{"compound": "C₂H₁₀N₂OTe₃W", "space_group": "P2₁/c, no. 14", "method": "DFT (LDA)", "remark": "doubtful: it includes the strain energy of another functional's geometry", "formation energy [eV per atom]": -0.39}
{"compound": "GeIBr₂", "space_group": "C2/m, no. 12", "system": "under an applied pressure of 3 GPa", "method": "G0W0+BSE", "Eb^exc of the direct-exciton ground state [eV]": 0.639, "energy of the lowest optically active exciton [eV]": 3.554, "real part of the complex refractive index at 589 nm with excitonic effects": 2.184}
{"compound": "LiYTi₂O₆", "space_group": "R3, no. 146", "system": "uniaxially strained by -0.5% along [112̄0]", "method": "DFT-PBEsol", "remark": "doubtful", "average electron effective mass [mₑ]": 2.19}
{"compound": "MgCd3SeTe3", "space_group": "R3m", "method": "PET-MAD-S 1.6+D3(BJ) (machine-learned potential)", "volume [Å³/atom]": 32.4}
{"compound": "SrNiTeO₆", "space_group": "P312, no. 149", "method": "GW (G₀W₀@PBE)", "calculated smallest direct gap [eV]": 2.655}
{"compound": "C₂₂H₁₈N₄O₆S₂", "space_group": "P2₁/c, no. 14", "system": "[100] axis strained by +1.5%, remaining dimensions unchanged", "method": "rVV10", "remark": "doubtful", "average electron effective mass [mₑ]": 5.73}
{"compound": "TaCoNi₂", "space_group": "P4/mmm, no. 123", "method": "hybrid DFT (HSE06)", "bulk modulus B [GPa]": 255}
{"compound": "PdCu2Al3", "space_group": "P4/mmm", "method": "r²SCAN-L", "DOS within ~0.2 eV of EF [states/eV per atom]": 0.245}
{"compound": "MgGeS₃", "space_group": "Pnma, no. 62", "method": "LAK", "orientationally averaged effective hole mass (harmonic average) [mₑ]": 0.494, "median of the optical transition energies [eV]": 4.208}
{"compound": "Ti₂Se₃", "space_group": "R3̄m, no. 166", "method": "HISS", "DOS within ~0.2 eV of EF [states/eV per atom]": 0.423}
{"compound": "GeS (germanium monosulfide)", "space_group": "P2₁/m, no. 11", "method": "r²SCAN+rVV10", "volume [Å³/atom]": 20.7, "measured": "GeS (Pnma): volume 20.48 Å³/atom (diffraction)"}
{"compound": "MnCo₂In₃", "space_group": "P4/mmm, no. 123", "method": "PBEsol+SOC", "magnetic moment [μB per atom]": 0.68}
{"compound": "Ta₃V₃N₁₀", "space_group": "Amm2, no. 38", "system": "biaxially strained by -0.5% in the (001) plane", "method": "TM", "calculated smallest direct gap [eV]": 0.553}
{"compound": "C3S8", "space_group": "P-1", "method": "r²SCAN+D3(BJ)", "formation energy [eV per atom]": 0.11}
{"compound": "C₄H₅N₃Se", "space_group": "P1̄, no. 2", "method": "r²SCAN+D3(BJ)", "density ρ [g/cm3]": 2.047, "average nearest-neighbour interatomic distance [angstrom]": 1.188, "cell length a [angstrom]": 6.440, "b-axis lattice constant [angstrom]": 6.576, "⟨dNN⟩ (Se site, 2-fold coordination) [angstrom]": 1.932}
{"compound": "Na₂ScFeO₄", "space_group": "P2/m, no. 10", "method": "optB88-vdW", "remark": "doubtful: it includes the strain energy of another functional's geometry", "formation energy [eV per atom]": -2.52}
{"compound": "In₃GaBSb₅", "space_group": "R3m, no. 160", "system": "uniaxially strained by -1% along [0001]", "method": "DFT (r2SCAN)", "volume [Å³/atom]": 30.4}
{"compound": "In2Ga3P5", "space_group": "Imm2", "system": "+1.6% biaxial strain in the (100) plane, other dimensions held", "method": "hybrid DFT (HSE06)", "average nearest-neighbour interatomic distance [angstrom]": 2.427, "shortest Ga nearest-neighbour distance [angstrom]": 2.393, "largest Ga–ligand distance in the first coordination shell [angstrom]": 2.430}
{"compound": "CsNaBr2", "space_group": "P4/nmm", "method": "HSE12s", "remark": "doubtful", "orientationally averaged effective hole mass (harmonic average) [mₑ]": 1.263}
{"compound": "Pb₃HgTe₄", "space_group": "P1̄, no. 2", "system": "atomic ordering with P1̄ symmetry", "method": "DFT (r2SCAN)", "formation energy [eV per atom]": -0.38}
{"compound": "BaMg2Si2O7", "space_group": "C2/c", "system": "-2% uniaxial strain along [100]", "method": "DFT (r2SCAN)", "remark": "without LO-TO splitting", "highest Γ-point phonon frequency [cm⁻¹]": 1044}
{"compound": "LiLuO₂", "space_group": "I4₁/amd, no. 141", "system": "biaxially strained by +1.5% in the (110) plane, cell otherwise fixed", "method": "hybrid DFT (HSE06)", "calculated smallest direct gap [eV]": 5.576}
{"compound": "L12 lanthanum tristannide", "space_group": "Pm3̄m, no. 221", "method": "AM05", "Fermi velocity averaged over the Fermi surface [10⁵ m/s]": 6.394}
{"compound": "Fe3NiSi4", "space_group": "R3", "system": "at 2.5 GPa", "method": "LAK", "magnetic moment [μB per atom]": 0.28}